Computed values

crystal & symmetry & functional & remark & result & expt. \\
\hline
Gd₂Ni & P6₃/mmc & DFT-r2SCAN & the magnetic order is undecided & largest site-resolved magnetic moment 7.16 μB; magnetisation μ0M 2.24 T; magnitude of the spin polarisation P at the Fermi energy 13 %; energy gain of the FM state over the most stable alternative spin configuration 3 meV per magnetic atom & - \\
ThCoSi & P4/nmm & r2SCAN+rVV10 & - & largest site-resolved magnetic moment 1.01 μB; magnetisation μ0M 0.25 T; magnitude of the spin polarisation P at the Fermi energy 76 %; energy gain of the FM state over the most stable alternative spin configuration 68.1 meV per magnetic atom & - \\
LaNi₄Cu & P6̄m2 & DFT-r2SCAN & - & largest site-resolved magnetic moment 0.34 μB; magnetisation μ0M 0.14 T; magnitude of the spin polarisation P at the Fermi energy 55 %; energy gain of the FM state over the most stable alternative spin configuration 14 meV per magnetic atom & - \\
LaNi₄Pb & F4̄3m & r2SCAN+rVV10 & - & largest site-resolved magnetic moment 0.27 μB; magnetisation μ0M 0.12 T; magnitude of the spin polarisation P at the Fermi energy 5 %; energy gain of the FM state over the most stable alternative spin configuration 4 meV per magnetic atom & - \\
EuZn₂P₂ & P3̄m1 & DFT-r2SCAN & the magnetic order is undecided & largest site-resolved magnetic moment 6.79 μB; magnetisation μ0M 0.83 T; magnitude of the spin polarisation P at the Fermi energy 100 %; energy gain of the FM state over the most stable alternative spin configuration 4 meV per magnetic atom & saturation moment per atom = 1.4 μB (trigonal anti-La2O3 (CaAl2Si2) type, single crystal, in a saturating field, magnetisation versus field) \\
Sr₃ThN₃ & Pm3̄m & DFT-r2SCAN & - & largest site-resolved magnetic moment 0.04 μB; magnetisation μ0M 0.07 T; magnitude of the spin polarisation P at the Fermi energy 1 %; energy gain of the FM state over the most stable alternative spin configuration 12 meV per magnetic atom & - \\
EuPdCu₄ & P6̄m2 & DFT-r2SCAN & - & largest site-resolved magnetic moment 6.72 μB; magnetisation μ0M 0.86 T; magnitude of the spin polarisation P at the Fermi energy 50 %; energy gain of the FM state over the most stable alternative spin configuration 10 meV per magnetic atom & - \\
Ba₂Rh₃Ir & R3̄m & DFT-r2SCAN & - & largest site-resolved magnetic moment 0.38 μB; magnetisation μ0M 0.10 T; magnitude of the spin polarisation P at the Fermi energy 24 %; energy gain of the FM state over the most stable alternative spin configuration 5.4 meV per magnetic atom & - \\
BaAmO2 & R-3m & DFT-r2SCAN & - & largest site-resolved magnetic moment 5.96 μB; magnetisation μ0M 0.00 T; magnitude of the spin polarisation P at the Fermi energy 0.0 %; energy gain of the FM state over the most stable alternative spin configuration -27 meV per magnetic atom & - \\
Ra₃CoScO₆ & I4mm & DFT-r2SCAN & - & largest site-resolved magnetic moment 2.58 μB; magnetisation μ0M 0.00 T & - \\
Ba₂Rh₃Pt & R3̄m & DFT-r2SCAN & the magnetic order is undecided & largest site-resolved magnetic moment 0.23 μB; magnetisation μ0M 0.06 T; magnitude of the spin polarisation P at the Fermi energy 36 %; energy gain of the FM state over the most stable alternative spin configuration 1.2 meV per magnetic atom & - \\
La2In & P63/mmc & DFT-r2SCAN & - & largest site-resolved magnetic moment 0.39 μB; magnitude of the spin polarisation P at the Fermi energy 60 % & - \\
CsCo3O6 & P-31m & DFT-r2SCAN & - & largest site-resolved magnetic moment 0.79 μB; magnetisation μ0M 0.00 T; energy gain of the FM state over the most stable alternative spin configuration -29 meV per magnetic atom & - \\
Y₃Pb & Pm3̄m & DFT-PBE & - & largest site-resolved magnetic moment 0.30 μB; magnetisation μ0M 0.14 T; magnitude of the spin polarisation P at the Fermi energy 8 %; energy gain of the FM state over the most stable alternative spin configuration 4 meV per magnetic atom & - \\
LaCdI & R-3m & r2SCAN+rVV10 & the magnetic order is undecided & largest site-resolved magnetic moment 0.20 μB; magnetisation μ0M 0.07 T; magnitude of the spin polarisation P at the Fermi energy 17 %; energy gain of the FM state over the most stable alternative spin configuration -0.1 meV per magnetic atom & - \\
Ti₂Cd₃ & P3̄m1 & r2SCAN+rVV10 & - & largest site-resolved magnetic moment 0.52 μB; magnetisation μ0M 0.00 T; magnitude of the spin polarisation P at the Fermi energy 0.0 %; energy gain of the FM state over the most stable alternative spin configuration -8 meV per magnetic atom & - \\